Computed values

Task: estimate the r2SCAN+rVV10 result for the (11-20) surface of MoRuN2 (P63/mmc) (5.7 Å film).
Answer: density of states within about 0.2 eV of the Fermi level 0.564 states/eV per atom

Measurements on SiS2 (I-42d) find a volume of 21.34 Å³/atom (diffraction).
Task: estimate the PET-OMat-S+D3(BJ) (machine-learned potential) result for SiS2 (P42/nmc).
Answer: volume 20.4 Å³ per atom

Q: What does PBE+D3(BJ) give for S4SnZr (P2/m, #10)?
A: The lattice constant a is 5.732 Å, the lattice constant b is 3.642 Å, the lattice constant c is 6.406 Å, the density is 4.202 g/cm³, the mean distance to the nearest neighbour is 2.557 Å and the β of the conventional cell is 91.98 °.

Q: What does r2SCAN give for a S(N) center (site 3 of 4) in α-germanium nitride (1 in every 16 substituted)?
A: The substitution energy is 2.72 eV.

Q: What does PET-OMat-S+D3(BJ) (machine-learned potential) give for Tl3Al3P3Sb2As (P31m)?
A: The shear modulus (Hill average) is 26.01 GPa, the Young's modulus (Hill average) is 67.26 GPa, the highest zone-centre vibration of the computed cell is 403.0 cm⁻¹ and the energy of mixing from TlAlPAs and TlAlPSb in the P3m1 structure is -3.990 meV/atom.

When TiC (Fm-3m) is measured, the mean surface energy is 1.19 J/m² (face).
Q: What does PBE give for rock-salt titanium carbide(001) (thickness t = 6.4 Å)?
A: The surface energy is 1.68 J/m².

Q: What does PBE give for GeSi2(100) (C2/m, #12) (film thickness: 11.8 Å, termination: H)?
A: The distance between the film's outermost nuclei other than H is 9.748 Å and the shortest distance between two atoms other than H is 2.358 Å.

Q: What does PBE give for Mg2S3Sn(010) (Immm, #71) (thickness t = 5.5 Å) (remark: doubtful: it includes the strain energy of another functional's geometry)?
A: The surface energy is 0.16 J/m².

In experiments on TlPbI3 (Cmcm), the band gap is 2.3 eV.
Q: What does PBEsol0 give for thallium lead iodide (Cmcm, #63)?
A: The calculated widest gap near the Fermi level is 3.571 eV and the calculated gap between filled and empty levels is 3.571 eV.

Q: What does LDA give for a Hg(Te)× center (next to 6 Hg) in Hg2Sb2Te5 (P-3m1, #164) (periodic cell with 36 atoms)?
A: The density of states within about 0.4 eV of the Fermi level is 0.337 states/eV per atom.

Q: What does PBEsol give for AgInNi2 (P-6m2, #187)?
A: The energy of formation is 0.08 eV per atom.

Task: estimate the r2SCAN+D3(BJ) result for a neutral C vacancy (next to 3 Hf and 3 Zr) in Hf4Zr4C3N5 (P1) (32-atom cell).
Answer: density of states within about 0.4 eV of the Fermi level 0.256 states/eV per atom